* In3Ga9Al12GeAs23 in Cm: DFT (PBEsol) (remark: doubtful) theoretical max. energy gap near EF 0.421 eV
* Na4AgI5 in R-3m: r2SCAN+rVV10 theoretical max. energy gap near EF 3.213 eV, theoretical energy of the lowest unoccupied state relative to the highest occupied state 3.213 eV
* ordered Hg0.6Zn0.4Te in Cm, neutral Te vacancy defect (VTe) (site 1 of 5), supercell size: 30 atoms: r2SCAN meta-GGA theoretical max. energy gap near EF 0.333 eV, theoretical energy of the lowest unoccupied state relative to the highest occupied state 0.333 eV
* K2CuP in Cmcm, neutral Cu antisite on the P site (CuP), supercell size: 32 atoms: HSE06 hybrid DFT theoretical max. energy gap near EF 0.686 eV, theoretical energy of the lowest unoccupied state relative to the highest occupied state 0.348 eV
* HfS3 (hafnium trisulfide) in P2_1/m, substitutional Ti impurity at the Hf site (TiHf), 1 out of 8: SCAN theoretical max. energy gap near EF 1.231 eV, theoretical energy of the lowest unoccupied state relative to the highest occupied state 1.231 eV [measured: undoped HfS3 (ZrSe3 type, P21/m): optical gap = 2.8 eV (optical absorption)]
* BaB2PbO6 in R-3, S substituting for O, 1 in 24: r2SCAN+rVV10 (remark: doubtful) theoretical max. energy gap near EF 2.284 eV
* GaAl5As4Sb2 in P2, substitutional Se impurity at the As site (SeAs) (site 3 of 3), 25% Se substitution: HSE06 hybrid DFT theoretical max. energy gap near EF 1.131 eV, theoretical energy of the lowest unoccupied state relative to the highest occupied state 0.000 eV
* Pb3Cd2S5 in C2/m: r2SCAN meta-GGA theoretical max. energy gap near EF 1.244 eV, theoretical energy of the lowest unoccupied state relative to the highest occupied state 1.244 eV
* Cd5HgSSe5 in R3, substitutional Al impurity at the Cd site (AlCd) (site 2 of 3), 1 out of 10: BLYP theoretical max. energy gap near EF 0.248 eV, theoretical energy of the lowest unoccupied state relative to the highest occupied state 0.000 eV
* La2Zr2O7 in Fd-3m, Se substituting for O (next to 4 La), 1 in 28: TPSSh theoretical max. energy gap near EF 4.832 eV, theoretical energy of the lowest unoccupied state relative to the highest occupied state 4.832 eV
* Sr2InSbO6 in C2/m: HSE06 hybrid DFT theoretical max. energy gap near EF 3.475 eV, theoretical energy of the lowest unoccupied state relative to the highest occupied state 3.475 eV [measured: Sr2InSbO6 (P21/c): optical gap = 4.0 eV (roughly, leaving aside a weak absorption at lower energies, at room temperature, by diffuse reflectance, on a powder)]
* RaGa2Br6, neutral Ra vacancy defect (VRa) in a sheet, supercell size: 36 atoms: HSE06 hybrid DFT theoretical max. energy gap near EF 3.478 eV, theoretical energy of the lowest unoccupied state relative to the highest occupied state 0.084 eV, total magnetization of the cell 2 μ_B, max. atomic spin moment ms 0.072 μ_B
* RbInBiH in R3m, neutral H vacancy defect (VH), supercell size: 32 atoms: HISS theoretical max. energy gap near EF 0.259 eV, theoretical energy of the lowest unoccupied state relative to the highest occupied state 0.259 eV, total magnetization of the cell 1 μ_B, max. atomic spin moment ms 0.170 μ_B
* CsKAgSb in P2_1/m: HSE06 hybrid DFT theoretical max. energy gap near EF 1.613 eV, theoretical energy of the lowest unoccupied state relative to the highest occupied state 1.613 eV
* Li3TaO4 (lithium orthotantalate) in I-43m: DD-r2SCANH theoretical max. energy gap near EF 7.204 eV, theoretical energy of the lowest unoccupied state relative to the highest occupied state 7.204 eV [measured: Li3TaO4 (alloy, Fm-3m): band gap = 4.65 eV]
* In2GaAl2N5 in I-4m2, neutral Al vacancy defect (VAl), supercell size: 50 atoms: HSE06 hybrid DFT theoretical max. energy gap near EF 0.660 eV, theoretical energy of the lowest unoccupied state relative to the highest occupied state 0.660 eV, total magnetization of the cell 3 μ_B, max. atomic spin moment ms 0.625 μ_B
* BiRhF6 in R-3, substitutional Pt impurity at the Rh site (PtRh), 1 out of 4: mBEEF theoretical max. energy gap near EF 0.831 eV, theoretical energy of the lowest unoccupied state relative to the highest occupied state 0.831 eV
* CdZn5O6 in Cm, N substituting for O (site 5 of 6), 16.7% N: HSE06 hybrid DFT theoretical max. energy gap near EF 0.760 eV, theoretical energy of the lowest unoccupied state relative to the highest occupied state 0.000 eV
* In5Ga3P4As4 in R3m, substitutional Si impurity at the P site (SiP) (site 3 of 4), 1 out of 12: HSE06 hybrid DFT theoretical max. energy gap near EF 0.607 eV, theoretical energy of the lowest unoccupied state relative to the highest occupied state 0.000 eV
* MgCd2Zn2O5 in Cm, neutral Mg self-interstitial (Mg_i), supercell size: 30 atoms: HSE06 hybrid DFT theoretical max. energy gap near EF 1.273 eV, theoretical energy of the lowest unoccupied state relative to the highest occupied state 1.273 eV
* Sn3PtS7Te in R3m, substitutional Al impurity at the Sn site (AlSn), 1 out of 6: HSE06 hybrid DFT theoretical max. energy gap near EF 0.725 eV, theoretical energy of the lowest unoccupied state relative to the highest occupied state 0.000 eV
* MgS2O7 in P-1, Sb substituting for Mg (site 1 of 2), 25% Sb: N12-SX theoretical max. energy gap near EF 2.887 eV, theoretical energy of the lowest unoccupied state relative to the highest occupied state 2.219 eV, total magnetization of the cell 1 μ_B, max. atomic spin moment ms 0.675 μ_B
* ZnSiO3 in R3m, In substituting for Zn, 1 in 7: HSE06 hybrid DFT theoretical max. energy gap near EF 3.575 eV, theoretical energy of the lowest unoccupied state relative to the highest occupied state 0.000 eV
* δ-lithium metaaluminate, substitutional Zn impurity at the Al site (ZnAl), 1 out of 10: mBJ theoretical max. energy gap near EF 6.592 eV, theoretical energy of the lowest unoccupied state relative to the highest occupied state 0.837 eV